Computed values

La6Ru6ZnCd2 [Immm]
functional: r²SCAN
atomic volume: 22.6 Å^3/atom

W5Ag3 [Immm]
functional: PBEsol
atomic volume: 15.9 Å^3/atom

NdSc3O8 [Cm]
functional: PBEsol
atomic volume: 11.3 Å^3/atom

VCdI4 [C2/m]
functional: HSE06+D3
atomic volume: 35.4 Å^3/atom

Sr3Pd7Al2 [R-3m]
functional: r2SCAN+SOC
atomic volume: 19.5 Å^3/atom

SrPdSb [P-6m2]
functional: PET-OMat-S (machine-learned potential)
atomic volume: 27.8 Å^3/atom

Zn2SSe [I-42d]
functional: HSE12s
atomic volume: 21.5 Å^3/atom

CsRb2Au3Sb2 [R-3m]
functional: PBEsol
atomic volume: 32.8 Å^3/atom

Y3Cu2Ag [P4/mmm]
functional: WC
atomic volume: 20.8 Å^3/atom

CaVGe3 [P63/mmc]
functional: r²SCAN
atomic volume: 18.6 Å^3/atom

ZrCoNiZn [I-4m2]
functional: r²SCAN
atomic volume: 13.6 Å^3/atom

Sc5Bi [Cmmm]
functional: SevenNet-0 (machine-learned potential)
atomic volume: 24.3 Å^3/atom

YGa [Cmcm]
functional: HSE06
atomic volume: 24.1 Å^3/atom
expt.: volume = 23.79 Å³/atom (diffraction)

La2Cu2Ga [Immm]
functional: PBEsol
atomic volume: 21.1 Å^3/atom

RhPdZnGa [F-43m]
functional: PBEsol
atomic volume: 13.6 Å^3/atom

GaPTe2Se2 [P1]
functional: HSE06
atomic volume: 30.8 Å^3/atom

MgPdAuZn5 [C2/m]
functional: r²SCAN
atomic volume: 15.5 Å^3/atom

NaMg2AlS4 [I-42m]
functional: r²SCAN
atomic volume: 22.7 Å^3/atom

KNa2Au3As2 [R-3m]
functional: PBEsol
atomic volume: 23.4 Å^3/atom

InAlSb2 [P-4m2]
functional: PET-OMAD-S (machine-learned potential)
atomic volume: 31.7 Å^3/atom

Ti3Ag3S8 [R-3m]
functional: N12
atomic volume: 19.3 Å^3/atom

Mg4Cu2AuGe [C2/m]
functional: PET-OMat-S (machine-learned potential)
atomic volume: 16.9 Å^3/atom

Zr6SiSb2 [P-62m]
functional: PBEsol
atomic volume: 21.1 Å^3/atom

Cu2GeSeS2 [Cc]
functional: r²SCAN
atomic volume: 19.3 Å^3/atom